1. Zn2Ga2O5 (R3m): r2SCAN+D4 (remark: without LO-TO splitting) highest zone-center phonon frequency 694 cm⁻¹
2. graphite (carbon) (P6₃/mmc), +2% strain along the [11̄00] axis, no transverse cell relaxation: r2SCAN+rVV10 (remark: doubtful; without LO-TO splitting) highest zone-center phonon frequency 1573 cm⁻¹ [measured: unstrained C (hexagonal graphite, P63/mmc): highest zone-centre phonon 1588 cm⁻¹ (infrared spectroscopy)]